HSE06 hybrid DFT run on zinc gadolinium oxide (ZnGd₃O) (R3̄m) finished: theoretical energy band gap = 0.0 eV
DFT (PBEsol) run on ordered Mg₀.₅Cd₀.₅Te (Pmn2₁) finished: volume per atom = 34 Å³/atom
LDA (VWN) run on A15 CoV₃ (remark: doubtful: the average over energy may be far from the value at the Fermi level itself, and can even change the other way) finished: density of states N(E) averaged over approximately EF ± 0.2 eV = 0.812 states/eV per atom
CHGNet 0.3.0 (machine-learned potential) run on Ta4N5 (I4/m), -4.5% uniaxial strain along [100], other dimensions held finished: E_strained − E_unstrained = 20.57 meV per atom, uniaxial stress (+ tensile, − compressive) = -14.25 GPa
DFT (PBEsol) run on Pu2O3 (P-3m1) finished: maximum local spin moment = 4.181 Bohr magnetons [observed: ordered moment = 0.6 μB (for Pu, below 19 K, by neutron diffraction, on a polycrystal)]
r2SCAN meta-GGA run on Fe-Co-Ni compound FeCo₃Ni₃ (I4mm) finished: lowest zone-center optical phonon frequency (negative if imaginary) = 88.64 cm^-1
DFT (PBEsol) run on Nb-Ru compound Nb₈Ru (I4/mmm), +1% uniaxial strain along [100], other dimensions held finished: density of states N(E) averaged over approximately EF ± 0.2 eV = 0.953 states/eV per atom, E_strained − E_unstrained = 1.520 meV per atom, uniaxial stress (+ tensile, − compressive) = 2.911 GPa
r2SCAN meta-GGA run on ScCu2Zn (P4/mmm), P4/mmm order with 33% unlike pairs finished: volume per atom = 15 Å³/atom
r²SCAN+D3(BJ) run on N3Cl (Cmc21), at 4 GPa finished: hole effective mass (harmonic mean over directions) = 5.415 mₑ
PET-OMat-S (machine-learned potential) run on rock-salt InN (Fm3̄m) finished: ΔHf = 0.2 eV per atom [observed: InN (wurtzite, P63mc): formation enthalpy = -19.3 kJ/mol]
r2SCAN meta-GGA run on tin silicide (SnSi₅) (C222) finished: hole effective mass (harmonic mean over directions) = 0.195 mₑ
SevenNet-0 (machine-learned potential) run on MoSiC2 (P-4m2), at 2.5 GPa (remark: without LO-TO splitting) finished: highest-frequency Γ mode without LO–TO splitting = 697 cm^-1